First-principles data

We ran r²SCAN+rVV10 on B2 LaMg in Pm-3m, #221 and found that its E_form is -0.12 eV/atom. Experimentally, it has a formation enthalpy of -5.7 kcal/mol, or -0.124 eV/atom (298 K).
When Ba3In2O5ClF in I4mm, #107 is calculated with r2SCAN meta-GGA, the E_form is -2.64 eV/atom.
We ran r²SCAN+rVV10 on C2O2N2Br2 in P2_1/c, #14 and found that its E_form is -0.12 eV/atom.
We ran r²SCAN+rVV10 on Y6Ni2Cu in P-62m, #189 and found that its E_form is -0.15 eV/atom.
We ran HSE06+D3 on ZrOTe in P4/nmm, #129 and found that its E_form is -2.34 eV/atom.
When BiSc3O6 in R-3, #148 is calculated with r2SCAN meta-GGA, the E_form is -3.03 eV/atom.
When Ag16In7SbB8S32 in P1, #1 (spin-unpolarized) is calculated with HSE06 hybrid DFT, the E_form is -0.41 eV/atom.
When hexagonal CdSe is calculated with HSE06 hybrid DFT, the E_form is -0.76 eV/atom. As measured, it has a formation enthalpy of -136 kJ/mol (hexagonal).
We ran r2SCAN meta-GGA on Nd4PdO7 in P-1 and found that its E_form is -3.16 eV/atom.
When Li2CuSb in F-43m, #216 is calculated with r²SCAN+rVV10, the E_form is -0.47 eV/atom.
We ran r2SCAN meta-GGA on La5Pd2Sb in I4/mcm, #140 and found that its E_form is -0.79 eV/atom.
When ScAl3C3 in P63/mmc is calculated with r2SCAN meta-GGA, the E_form is -0.49 eV/atom.
We ran r2SCAN meta-GGA on AcNiIn in C2/m and found that its E_form is -0.47 eV/atom.
When Zn(N3)2 in P21/c is calculated with r²SCAN+rVV10, the E_form is 0.35 eV/atom. In the lab, Zn(N3)2 (phase not stated) shows a formation enthalpy of 50.8 kcal/mol, or 0.315 eV/atom.
We ran r²SCANh on BiIrO4 in P2_1/c, #14 and found that its E_form is -0.95 eV/atom.
We ran HSE06 hybrid DFT on ZnSnSbP in Cc, #9 and found that its E_form is -0.17 eV/atom.
We ran r2SCAN meta-GGA on GdNi4In in F-43m, #216 and found that its E_form is -0.34 eV/atom.
When Na2UO2(BO3) in Cmcm, #63 is calculated with HSE06 hybrid DFT, the E_form is -2.79 eV/atom.
We ran r²SCAN+rVV10 on MgHgZn2S4 in I-42m, #121 and found that its E_form is -0.93 eV/atom.
When YGa in Cmcm is calculated with r2SCAN meta-GGA, the E_form is -0.77 eV/atom. In experiments on it, the formation enthalpy is -140 kJ/mol (powder, high-temperature direct synthesis calorimetry).
We ran HSE06 hybrid DFT on Ba8SnGe7O24 in P1, #1 and found that its E_form is -2.32 eV/atom.
We ran HSE06 hybrid DFT on SrHgO2 in R-3m and found that its E_form is -1.72 eV/atom.
We ran r²SCAN+U on Ca6HgCdF16 in Fm-3m, #225 (spin-unpolarized) and found that its E_form is -3.71 eV/atom.
When SrLaCuSe3 in Pnma, #62 is calculated with r2SCAN meta-GGA, the E_form is -1.82 eV/atom.
We ran r2SCAN meta-GGA on Li2WO4(IV) and found that its E_form is -2.42 eV/atom. In experiments on Li2WO4 (R-3), the formation enthalpy is -1603 kJ/mol.
We ran r2SCAN meta-GGA on BaO3 in Aea2 and found that its E_form is -1.47 eV/atom.
We ran r2SCAN meta-GGA on Sr2GeN2 in P42/mbc (no spin) and found that its E_form is -0.82 eV/atom.
We ran r²SCAN+rVV10 on Tl4Nb4O13 in Pmma and found that its E_form is -2.29 eV/atom.
We ran r2SCAN meta-GGA on Pd5GaP in P4/mmm, #123 and found that its E_form is -0.58 eV/atom.
When TaS3 in C2/m, #12 is calculated with r²SCAN+D4, the E_form is -0.97 eV/atom.
We ran r2SCAN meta-GGA on C14 ScFe2 and found that its E_form is -0.15 eV/atom.
When Sc3NiSi3 in C2/m, #12 is calculated with r²SCAN+rVV10, the E_form is -0.91 eV/atom.